Q: What does WC give for a sheet of LaNbSe6?
A: The calculated VBM–CBM gap is 0.00 eV.

In experiments on WTe2 (1T'), the band gap is 0.06 eV (monolayer, film, epitaxial, approximate, spin-orbit gap, STS and ARPES).
Task: estimate the HSE result for 2H-WTe2 in P63/mmc.
Answer: calculated VBM–CBM gap 1.18 eV

Q: What does HSE06@PBE give for SnSi4C5 in P3m1 (+3% uniaxial strain along [1-100])?
A: The calculated VBM–CBM gap is 1.71 eV.

Task: estimate the GGA-PBE result for Na2MnV3O8 in R3 (remark: not the ground state).
Answer: calculated VBM–CBM gap 0.26 eV

Measurements on unstrained BaTiO3 (Pm-3m) find a band gap of 3.41 eV (thermal gap from high-temperature equilibrium conductivity (above 600 C), conductivity minimum vs PO2).
Task: estimate the HSE03 result for cubic barium titanate (uniaxial [111] strain of -1.2%).
Answer: calculated VBM–CBM gap 2.93 eV

Task: estimate the GFN1-xTB (tight binding) result for Si3C2Ge in Cm (ε_biax = +0.75% in the (001) plane).
Answer: calculated VBM–CBM gap 0.67 eV

Q: What does RPBE give for RuFeNiSi6 in Imm2?
A: The calculated VBM–CBM gap is 0.00 eV.

Measurements on ZnSe0.5Te0.5 (alloy, F-43m) find a band gap of 2.12 eV.
Q: What does GGA-PBEsol give for Zn2SeTe in R3m?
A: The calculated VBM–CBM gap is 0.39 eV.

Q: What does WC give for Ta6C5 in C2/m?
A: The calculated VBM–CBM gap is 0.00 eV.

Task: estimate the GW (G0W0@LDA) result for titanium orthosilicate in Cmmm.
Answer: calculated VBM–CBM gap 2.86 eV

In experiments on SiC (R3m), the band gap is 3.02 eV (15R, 0 K).
Q: What does HSEsol give for 15R-SiC in R3m?
A: The calculated VBM–CBM gap is 2.84 eV.

Q: What does DFT-LDA give for AlGaAsSb in Pmm2 (ε_biax = -1% in the (001) plane) (remark: doubtful: the gap is so narrow that the bands may be crossed or inverted)?
A: The calculated VBM–CBM gap is 0.13 eV.

Task: estimate the DFT-LDA result for InGa2PBi2 in I-4m2 (on the lattice of InGa2PSb2).
Answer: calculated VBM–CBM gap 0.00 eV

Experiment gives unstrained BeS (F-43m) a band gap of 5.5 eV.
Q: What does LDA (VWN) give for BeS in F-43m (on the lattice of BeSe)?
A: The calculated VBM–CBM gap is 3.23 eV.

Q: What does HSE06@PBE give for K2GeAs2 in Ibam (ε_biax = +2% in the (001) plane)?
A: The calculated VBM–CBM gap is 1.50 eV.

Task: estimate the DFT-LDA result for ScAlN2 in Imma.
Answer: calculated VBM–CBM gap 0.66 eV

Experiment gives TaO2F (Pm-3m) an optical gap of 4.1 eV (powder, diffuse reflectance).
Task: estimate the GGA-PBEsol result for tantalum dioxyfluoride in P4_2/mmc.
Answer: calculated VBM–CBM gap 2.04 eV

As measured, FeS (phase not stated) has a band gap of 0.1 eV.
Task: estimate the GGA-PBEsol result for iron(II) sulfide in R-3m.
Answer: calculated VBM–CBM gap 0.00 eV

Q: What does r²SCAN give for Pd5Ca in P6/mmm (+1.6% biaxial (0001) strain at constant perpendicular cell length)?
A: The calculated VBM–CBM gap is 0.00 eV.

In the lab, unstrained CuAl0.5Ga0.5O2 (alloy, R-3m) shows a band gap of 2.84 eV (optical absorption).
Task: estimate the GW (G0W0@PBE) result for AlGaCu2O4 in P-3m1 (+2.4% biaxial (0001) strain at constant perpendicular cell length) (remark: doubtful: the k-points may have missed a band edge, or a crossing of bands).
Answer: calculated VBM–CBM gap 2.39 eV

Task: estimate the DFT-LDA result for YAlO3 in R3c (on the lattice of ScAlO3).
Answer: calculated VBM–CBM gap 4.96 eV

Task: estimate the r²SCAN result for a freestanding sheet of In4Se3S.
Answer: calculated VBM–CBM gap 2.00 eV

Task: estimate the r²SCAN result for Zr3N2O3 in Cmc2_1 (-2.25% biaxial (001) strain at constant perpendicular cell length).
Answer: calculated VBM–CBM gap 3.30 eV

In the lab, MoWS2Se2 (alloy, P63/mmc) shows an optical gap of 1.74 eV (nanostructure, UV-Vis absorbance).
Q: What does B3PW91 give for MoWS2Se2 in P-6m2?
A: The calculated VBM–CBM gap is 1.40 eV.